First-principles data

Compound, Space group, Case, Method, Remark, Result
B1 ThSb, -, (100) surface plane, r²SCAN, -, vacuum work function 3.42 eV
"NbN on 1.8 nm HfO2 and 1 nm SiO2, cap plane with 1 Sc, oxygen plane with 1 C and 2 N, second plane with 2 vacant", -, -, our DFT code (r2SCAN), -, threshold voltage -0.0659 V; log₁₀ of the gate current density J_g -4.05 A/cm²; effective work function 4.16 eV
ThURhPt₃, P4̄m2, -, r²SCAN, -, net magnetic moment μ 0.00 μB/atom
"GaAs:Zn ([Zn] = 10^18 cm⁻³, growth temperature 650 °C, anion share 0.3)", -, -, our DFT code (r2SCAN), an upper limit, log10 of the compensating charge concentration in cm⁻³ 12
BaSnF₄, P4/nmm, -, r²SCAN, -, ΔH_f -3.34 eV/atom
ThNiZnGe2, I-4m2, -, r²SCAN, -, theoretical band gap E_g 0.00 eV
"4H-SiC with aluminum and tin doping concentrations of 10^20.5 and 10^17.2 cm^-3, respectively, grown at 1950 °C, an anion share of 0.4 and a hydrogen pressure of 10^−1 bar", -, -, VASP (PBEsol with hybrid band edges), "hydrogen from H2 or its compound with the anion, whichever gives it the lower chemical potential", common logarithm of the number of holes per cubic centimeter 17.44; dopant supersaturation 0.427 eV
Ag₉GaTe₂S₄, P2₁3, -, HSE, -, theoretical min. direct gap 1.05 eV
anhydrite (CaSO₄), Cmcm, -, "a hybrid's calculation of manganese's light (HSE06 ΔSCF on r2SCAN+U's structure, scaled to measurement)", -, E_em(Mn²⁺) 2.56 eV
Os/Co₂/Pt₂ heterostructure, -, -, Quantum ESPRESSO (ultrasoft), -, Φ 5.88 eV; work of separation of the capping layer 5.03 J/m²
"SiHCl3, 300 °C", -, -, B3LYP-D3(BJ), -, E_TS(oxide) 0.58 eV; reaction energy on oxide -0.51 eV
LiScO2, I41/amd, -, rev-vdW-DF2, -, net magnetic moment μ 0.00 μB/atom
"germanium (dopant: gallium, concentration: 10^19.8 atoms/cm³, growth temperature: 900 °C)", -, -, "HSE (25% exact exchange in Si, 33% in Ge) defect energies in mass action", "in holes, at the solubility limit", base-10 logarithm of the doping limit per cm³ 20.72
Mg₃Pd₁₃Sb₂, P4/mmm, -, r²SCAN, -, volume 16.5 Å³ per atom
LaIrSi, P4/nmm, -, r²SCAN, -, ρ_calc 9.02 g/cc; E_hull (compound itself excluded from the hull) 83 meV atom⁻¹; cohesive energy 6.25 eV/atom
NbO₂F, P4/mmm, -, r2SCAN+rVV10, -, ΔH_f -2.96 eV/atom